Calculated properties

PBE run on CsCuO [Cmcm, no. 63] finished: computed lowest direct band-gap energy E_dir = 1.191 eV
HSE06@PBE run on KCsClI [P4/mmm, no. 123], under 2 GPa pressure finished: computed lowest direct band-gap energy E_dir = 5.059 eV
GW (G₀W₀@PBE) run on cubic SrF2 [Fm-3m], +2% biaxial strain in the (110) plane finished: computed lowest direct band-gap energy E_dir = 10.14 eV
PBE0@PBE run on CsBaI3 [Pnma], on the lattice of CsPbI3 finished: computed lowest direct band-gap energy E_dir = 4.834 eV
LDA run on K2SnCl6 [P21/c, no. 14] finished: computed lowest direct band-gap energy E_dir = 2.588 eV
HSE06@PBE run on GaPSe4 [I-4, no. 82], under biaxial strain of -3.6% in the (001) plane finished: computed lowest direct band-gap energy E_dir = 2.794 eV
BLYP run on GeSiN2O [Cc, no. 9] finished: computed lowest direct band-gap energy E_dir = 3.402 eV
PBE0 run on HfGeSi4N8 [I-4, no. 82] finished: computed lowest direct band-gap energy E_dir = 4.432 eV
HSE06@PBE run on InGaPAs [P3m1, no. 156], ε = +2.25% along [0001], all other strain components zero finished: computed lowest direct band-gap energy E_dir = 0.836 eV
HSE06@PBE run on Sn3Se5S, two-dimensional crystal, biaxial strain ε∥ = +3% (remark: doubtful: the k-points may have missed a band edge, or a crossing of bands) finished: computed lowest direct band-gap energy E_dir = 1.933 eV
HSE06 run on 2H-ScCuO2 [P63/mmc, no. 194], under biaxial strain of -0.8% in the (0001) plane (remark: doubtful: the step to a band edge, which was taken from another method's bands, may not hold here) finished: computed lowest direct band-gap energy E_dir = 3.861 eV; vs lab value: unstrained ScCuO2 (3-layer polytype, R-3m): optical gap 3.88 eV (powder, UV-vis absorption spectra)
SCAN run on cubic PbZrO3, relaxed from Pm-3m finished: computed lowest direct band-gap energy E_dir = 2.707 eV